Simulation summary

V3GeC (space group Cmcm); r²SCAN; theoretical density: 6.63 g cm⁻³; ΔE vs. competing phases: -3 meV per atom; energy of cohesion: 5.64 eV/atom; DOS at EF: 0.55 per eV per atom
NaLaCu2P2 (space group P-3m1); r²SCAN; theoretical density: 5.09 g cm⁻³; ΔE vs. competing phases: -12 meV per atom; energy of cohesion: 4.09 eV/atom; DOS at EF: 0.11 per eV per atom
AgCuF5 (space group C2/c); r²SCAN; net spin moment: 0.00 μB/atom
Y6CoTe2 (space group P-62m); PBE; net spin moment: 0.00 μB/atom
Cs4PtCN2 (space group C2/m); HSE06; calculated smallest direct band-gap energy Eg,dir: 2.42 eV
Ca4Zr3Sb2F30 (space group C2/m); PBE0; cell volume per atom: 19.9 Å³/atom
PdRuO4 (space group Cmmm); r²SCAN; net spin moment: 0.00 μB/atom
Ba4InNbO8 (space group I41/amd); HSE06; calculated band-gap energy: 4.76 eV
K3Fe2Cl9 (space group Cm); r2SCAN+U; cell volume per atom: 29.2 Å³/atom
Ni2ScSbO6 (space group R3); r²SCAN; maximum magnetic moment on an individual atom: 1.61 μB; saturation magnetization: 0.00 T; FM stabilisation energy against the most favourable competing order: -26 meV per magnetic atom; vs lab value: ordered moment 1.87 μB (trigonal corundum-related Ni3TeO6 type, for Ni, 1.7 K, neutron powder diffraction)
K2Na3TlO4 (space group P2_1/m); r²SCAN; cell volume per atom: 16.6 Å³/atom
Mn2TlAsTe (space group I4mm); r2SCAN+rVV10; cell volume per atom: 25.4 Å³/atom
(SF3)(AsF6) (space group P63); r2SCAN+D4; theoretical density: 2.81 g cm⁻³; ΔE vs. competing phases: 9 meV per atom
KMnFeAs2 (space group P42/mmc); r²SCAN; maximum magnetic moment on an individual atom: 3.59 μB; saturation magnetization: 0.00 T; magnitude of the spin polarization at the Fermi level: 0.0 %; FM stabilisation energy against the most favourable competing order: -377 meV per magnetic atom
MnCl3 (space group R-3c); HSE06; calculated band-gap energy: 0.32 eV
KPt3Br7 (space group R3); r2SCAN+rVV10; theoretical density: 6.56 g cm⁻³; ΔE vs. competing phases: 99 meV per atom; energy of cohesion: 3.23 eV/atom
LiIrTe2 (space group R-3m); r²SCAN; cell volume per atom: 23.4 Å³/atom
NaFePO4 (space group Pnma); r2SCAN+U; ΔHf: -2.31 eV/atom
LiOCN (space group Cm); PBE; cell volume per atom: 12.9 Å³/atom
NaCr3V2S8 (space group Cm); r²SCAN; theoretical density: 3.50 g cm⁻³; energy of cohesion: 4.33 eV/atom; DOS at EF: 0.092 per eV per atom
K4NiPd3F12 (space group Im-3m); r2SCAN+U; cell volume per atom: 14.9 Å³/atom
ZnCo4O8 (space group F-43m); r²SCAN; maximum magnetic moment on an individual atom: 0.33 μB; saturation magnetization: 0.18 T; magnitude of the spin polarization at the Fermi level: 100 %; FM stabilisation energy against the most favourable competing order: 13 meV per magnetic atom
RbSbS2 (space group C2/c); r²SCAN; cell volume per atom: 33.1 Å³/atom; vs lab value: RbSbS2 (P1): volume 29.52 Å³/atom (diffraction)
Ba2HfSnO6 (space group P4/mmm); HSE06; calculated band-gap energy: 5.09 eV